Simulation summary

- LiH (Fm-3m): PET-OMAD-S (machine-learned potential) bulk modulus B 37 GPa [measured: bulk modulus 33.1 GPa (0 K, adiabatic, 7Li isotope)]
- Al3P2N (P3m1): PET-OMAD-S (machine-learned potential) bulk modulus B 99 GPa
- BeCuS2 (P-4m2): PET-OMat-S (machine-learned potential) bulk modulus B 84 GPa
- ordered Mg0.5Zn0.5Se (P3m1): PET-MAD-S 1.6+D3(BJ) (machine-learned potential) bulk modulus B 55 GPa
- ZrHfN2 (R-3m): DFT (PBEsol) bulk modulus B 279 GPa
- Ga2BAs2Sb (I-4m2): DFT (PBEsol) bulk modulus B 76 GPa
- geversite (PtSb2): DFT (PBEsol) bulk modulus B 121 GPa
- CaCu2Si2 (I4/mmm): PET-OMAD-S (machine-learned potential) bulk modulus B 96 GPa [measured: bulk modulus 93 GPa]
- Heusler VFe2Al: PET-OMAD-S (machine-learned potential) bulk modulus B 223 GPa
- BeZrSi (P63/mmc): DFT (PBEsol) bulk modulus B 147 GPa
- cubic perovskite NaZnF3: DFT (PBE) bulk modulus B 74 GPa [measured: NaZnF3 (Pnma): bulk modulus 64.98 GPa (powder, synchrotron X-ray diffraction in a diamond anvil cell)]
- epsilon-ZrH2: DFT (PBEsol) bulk modulus B 141 GPa [measured: bulk modulus 125 GPa]
- CdS (Cmc21): DFT (PBEsol) bulk modulus B 62 GPa [measured: CdS (greenockite, P63mc): bulk modulus 60.7 GPa (single crystal, 298 K, adiabatic, constant electric field)]
- RuIrPtCu (P3m1): r2SCAN meta-GGA bulk modulus B 267 GPa
- Al3P2As (Imm2): PET-MAD-S 1.6 (machine-learned potential) bulk modulus B 75 GPa
- SnW3O8 (Immm): DFT (PBEsol) bulk modulus B 235 GPa
- zircon-type LuPO4, under 3 GPa pressure: PET-OMAD-S (machine-learned potential) bulk modulus B 109 GPa [measured: LuPO4 (I41/amd) at ambient pressure: bulk modulus 169.3 GPa (Hill average of elastic constants measured by Brillouin scattering)]
- Ta2NbCN2 (P3m1): DFT (PBEsol) bulk modulus B 333 GPa
- α-Li3Sb: DFT (PBEsol) bulk modulus B 30 GPa
- rock-salt BaO (Fm-3m): DFT (PBEsol) bulk modulus B 78 GPa [measured: bulk modulus 69 GPa (NaCl type, mean cation polyhedral modulus, equals crystal's by symmetry)]
- B1 YSb: PET-OMAD-S (machine-learned potential) bulk modulus B 66 GPa [measured: bulk modulus 66 GPa (NaCl type)]
- zinc-blende ZnSe (F-43m): DFT (PBEsol) bulk modulus B 66 GPa [measured: bulk modulus 62.4 GPa (zincblende)]
- hexagonal TaB2: r2SCAN meta-GGA bulk modulus B 316 GPa [measured: bulk modulus 336.3 GPa (AlB2-type hexagonal, powder, equation of state from high-pressure X-ray diffraction)]
- InB3N4 (P-43m): GFN1-xTB (tight binding) bulk modulus B 249 GPa